Calculated properties

When Ge1 S4 Sb1 Sc1 in R3m, No. 160 is calculated with r²SCAN+rVV10, the volume is 22.5 Å³/atom.
We ran hybrid DFT (HSE06) on In2 La3 Si1 in P-3m1, No. 164 and found that its volume is 28.8 Å³/atom.
We ran rSCAN on O1 Rb1 in Immm, No. 71 and found that its volume is 22.0 Å³/atom.
We ran SCAN+rVV10 on Al1 As4 Ga2 In3 P2 in P1, No. 1 and found that its volume is 24.3 Å³/atom.
When Ag3 Pd2 in C2/m, No. 12 is calculated with DFT-PBEsol, the volume is 15.7 Å³/atom.
When Ag3 F1 Po1 in Pm-3m, No. 221 is calculated with PET-MAD-S 1.6 (machine-learned potential), the volume is 20.8 Å³/atom.
Experimentally, Mo3 Pt1 (Pm-3n) has a volume of 15.50 Å³/atom (diffraction). When Mo3 Pt1 in P2/m, No. 10 is calculated with DFT (r2SCAN), the volume is 15.5 Å³/atom.
We ran TM on ordered MgAs0.5P3.5 in P1, No. 1 and found that its volume is 19.6 Å³/atom.
We ran DFT (LDA) on BaPdAu2 in R-3m and found that its volume is 24.1 Å³/atom.
When ordered Mo0.5W0.5Se2 in P-6m2, No. 187 is calculated with DFT (LDA), the volume is 19.6 Å³/atom.
When Mg1 N1 Na1 in Ama2, No. 40 is calculated with vdW-DF3-opt1, the volume is 16.8 Å³/atom.
We ran r²SCAN+rVV10 on Ag1 Al1 Ca2 Te4 in I-42m, No. 121 and found that its volume is 36.8 Å³/atom.
We ran PET-MAD-S 1.6 (machine-learned potential) on As4 Cd2 Pb1 Sn1 in I-42m, No. 121 and found that its volume is 29.1 Å³/atom.
We ran hybrid DFT (HSE06) on Hg1 Pb1 Se2 in P-4m2, No. 115 (biaxially strained by +2% in the (110) plane) and found that its volume is 34.7 Å³/atom.
We ran MS-B86bl on ordered Hg0.25Mg0.75S0.25Te0.75 in P3m1, No. 156 and found that its volume is 31.9 Å³/atom.
We ran vdW-DF3-opt2 on NbW2Au3 in P4/mmm and found that its volume is 16.6 Å³/atom.